tetragonal MoZrO₄ (space group I4₁/amd); HISS; largest spin moment on one atom: 1.477 μB
monoclinic TiHf₂GeO₈ (space group P2), neutral V_{Hf} defect (site 2 of 2), 36-site supercell; PBEsol (remark: doubtful); largest spin moment on one atom: 0.911 μB
3R-InAgO₂, Ta_{Ag} defect, 1-in-7 replacement; DD-r2SCANH (remark: doubtful: differences from other cells or methods may come from unequal k-meshes, smearings or other settings); largest spin moment on one atom: 0.747 μB
Fr2PdH6 (space group Fm-3m), neutral H vacancy, 36-atom cell; PBEsol (remark: doubtful: differences from other cells or methods may come from unequal k-meshes, smearings or other settings); largest spin moment on one atom: 0.165 μB
Cs2NaCrF6 (space group Fm-3m), (110) surface, 12.2 Å film; r2SCAN; largest spin moment on one atom: 2.558 μB
orthorhombic Fe₄CaSr₃O₁₂ (space group Amm2), neutral V_{Sr} defect (site 1 of 3), 40-site supercell; HISS; largest spin moment on one atom: 3.649 μB
rhombohedral Cu₃P₂O₈ (space group R3); r2SCAN (remark: not the ground state); largest spin moment on one atom: 0.700 μB; vs expt.: Cu3P2O8 (P-1): ordered moment 0.68 μB (for Cu)
monoclinic CrCaF₅ (space group C2/m); WC; largest spin moment on one atom: 2.717 μB
monoclinic MnAg₃F₇ (space group Cm), (010)-oriented surface, 7.1 Å thick layer; HSE06; largest spin moment on one atom: 2.677 μB
rhombohedral CrBiF₆ (space group R-3); PBEsol+SOC; largest spin moment on one atom: 2.781 μB; largest orbital moment on one atom, in size: 0.058 μB
hexagonal U₃O₈, (10-10)-oriented surface, 17.6 Å thick layer; PBEsol; largest spin moment on one atom: 0.722 μB
cubic InCuCoSc (space group F-43m); HSE06 (remark: doubtful); largest spin moment on one atom: 1.881 μB
zircon-type VHoO₄; PBEsol+SOC (remark: doubtful); largest spin moment on one atom: 3.752 μB; largest orbital moment on one atom, in size: 4.394 μB
α-TeVO4 (space group P21/c), (001) surface, 18.1 Å film; optPBE-vdW; largest spin moment on one atom: 1.026 μB
tetragonal CoK₅SeO₂ (space group P4/mmm); GAM; largest spin moment on one atom: 1.916 μB
monoclinic Pd₈MnV₂ (space group C2/m), (100)-oriented surface, 13.2 Å thick layer; HSE06; largest spin moment on one atom: 4.518 μB